DFT results

With r2SCAN+D3(BJ), we obtain for Ga2S3 (space group R-3m) an atomic volume of 19 A^3/atom. Experimentally, Ga2S3 (Cc) has a volume of 21.34 Å³/atom (294 K, diffraction). Calculations on Pt3Ni3GeSi2 (space group I-4m2) (at p = 2 GPa) with DFT-PBEsol yield an atomic volume of 14 A^3/atom. With DFT-PBEsol, we obtain for YCoZn4 (space group F-43m) (at p = 7.5 GPa) an atomic volume of 14 A^3/atom. With DFT-r2SCAN, we obtain for RuCu3Al5 (space group I-4m2) (-1.2% uniaxial strain along [100]) an atomic volume of 15 A^3/atom. With rVV10, we obtain for Xe (space group Im-3m) (at 2 GPa) an atomic volume of 46 A^3/atom. Calculations on Ag3Rh3Ir6Al4 (space group Cm) (at 6 GPa) with PET-OMAD-S (machine-learned potential) yield an atomic volume of 14 A^3/atom. With DFT-r2SCAN, we obtain for MnCo2Al (space group P42/mmc) an atomic volume of 11 A^3/atom. With DFT (LDA), we obtain for HfAlN (space group P4/nmm) an atomic volume of 13 A^3/atom. Calculations on CaNbVO6 (space group P1) with DFT-r2SCAN yield an atomic volume of 13 A^3/atom. With DFT-PBEsol, we obtain for Ba6Ni5O15 (space group R32) (at 3 GPa) an atomic volume of 13 A^3/atom. With DFT-r2SCAN, we obtain for ZrTiAs2Se2 (space group C2/c) an atomic volume of 19 A^3/atom. With DFT-PBEsol, we obtain for Ag2Cu4Pt (space group Imm2) (uniaxial strain ε = +3.6% along [100]) an atomic volume of 14 A^3/atom. With DFT-PBEsol, we obtain for PtAu5 (space group C2/m) an atomic volume of 17 A^3/atom. With vdW-DF-C09, we obtain for BaMg2Au2 (space group I4/mmm) an atomic volume of 25 A^3/atom. With DFT-r2SCAN, we obtain for TaV2 (space group Cmmm) (uniaxial strain ε = +0.8% along [100]) an atomic volume of 15 A^3/atom. In the lab, unstrained TaV2 (Fd-3m) shows a volume of 15.29 Å³/atom (diffraction). With DFT-HSE06, we obtain for MnOs4Co2Pd (space group I4/mmm) (remark: doubtful: the cell isn't fully relaxed) an atomic volume of 14 A^3/atom.